Measurements on KI (Fm-3m) find a formation enthalpy of -327.9 kJ/mol, or -1.699 eV/atom (compiled standard enthalpy). Within r²SCAN+rVV10, KI (P6_3/mmc) is found to have a heat of formation of -1.60 eV/atom.
LuBiSe2 (R-3m) was studied in r²SCAN+rVV10, where its heat of formation equals -1.26 eV/atom.
HfTa4MoAs6 (P-6m2) was studied in r2SCAN meta-GGA, where its heat of formation equals -0.62 eV/atom.
Cu2MgTiO4 (C2/m) was studied in r²SCAN+U, where its heat of formation equals -2.22 eV/atom.
Experiment gives Ta2C (P-3m1) a formation enthalpy of -197.6 kJ/mol, or -0.6827 eV/atom (α, hexagonal, 298 K). Within r2SCAN meta-GGA, anti-CdI2-type Ta2C is found to have a heat of formation of -0.70 eV/atom.
Ca3Mg6Ge2Si3 (P6_3/m) was studied in r2SCAN meta-GGA, where its heat of formation equals -0.41 eV/atom.
Within r2SCAN meta-GGA, ScAlN2 (Pna21) is found to have a heat of formation of -1.73 eV/atom.
Sn2S (Imma) was studied in r2SCAN meta-GGA, where its heat of formation equals -0.15 eV/atom.
AgCuWTe4 (I222) was studied in r2SCAN meta-GGA, where its heat of formation equals -0.06 eV/atom.
Within r2SCAN meta-GGA, Ni4O5 (I4/m) is found to have a heat of formation of -1.04 eV/atom.
Within r²SCAN+rVV10, ZnIn2Ga2As4Te (Cm) is found to have a heat of formation of -0.40 eV/atom.
Within r²SCAN+rVV10, Zr5O2S8 (C2/m) is found to have a heat of formation of -2.17 eV/atom.
Within r2SCAN meta-GGA, NaCu3Re6Te3S8 (R-3c) is found to have a heat of formation of -0.44 eV/atom.
Within r2SCAN meta-GGA, Mg3B5C (Cmmm) is found to have a heat of formation of -0.16 eV/atom.
Within r²SCAN+rVV10, Rb2GeSbOS3I (P21) is found to have a heat of formation of -1.10 eV/atom.
Within r2SCAN meta-GGA, LiPd2Sn (Fm-3m) is found to have a heat of formation of -0.64 eV/atom.
Cu2SCl (P-4m2) was studied in r2SCAN meta-GGA, where its heat of formation equals -0.47 eV/atom.
Within r2SCAN meta-GGA, ZrW2N4 (Pbcn) is found to have a heat of formation of -1.13 eV/atom.
NaLiSnS2 (Cmc2_1) was studied in rev-vdW-DF2, where its heat of formation equals -0.89 eV/atom.
Within r²SCAN+rVV10, Rb4Mg3Hg3Te8 (C2) is found to have a heat of formation of -0.88 eV/atom.
Na2SnBi (P4/mmm) was studied in r²SCAN+rVV10, where its heat of formation equals -0.29 eV/atom.
Within r²SCAN+rVV10, Cd6InSb4I3 (I-4m2) is found to have a heat of formation of -0.25 eV/atom.
Within r²SCAN+rVV10, InSb3O6 (P2_1) is found to have a heat of formation of -1.48 eV/atom.
Within r2SCAN meta-GGA, Pt6AsS11 (P2/m) is found to have a heat of formation of -0.41 eV/atom.
Within r2SCAN meta-GGA, Si7P9H3 (P3) is found to have a heat of formation of -0.01 eV/atom.
Sc2Cu2In (P4/mbm) was studied in r2SCAN meta-GGA, where its heat of formation equals -0.42 eV/atom.
Within r2SCAN meta-GGA, Sc2RhIn (P4/mmm) is found to have a heat of formation of -0.79 eV/atom.
When NbS2 (phase not stated) is measured, the formation enthalpy is -356 kJ/mol (298.15 K). 3R-NbS2 (R3m) was studied in rev-vdW-DF2, where its heat of formation equals -1.13 eV/atom.
Within HSEsol, MgTe2 (Pbca) is found to have a heat of formation of -0.70 eV/atom.
Within r²SCAN+rVV10, ordered OsTe0.75Se1.25 (Pm) is found to have a heat of formation of -0.19 eV/atom.
Within r2SCAN meta-GGA, AlB2-type CaB2 is found to have a heat of formation of -0.21 eV/atom.
Within r2SCAN meta-GGA, Ag3Hg (Pm-3m) is found to have a heat of formation of 0.01 eV/atom.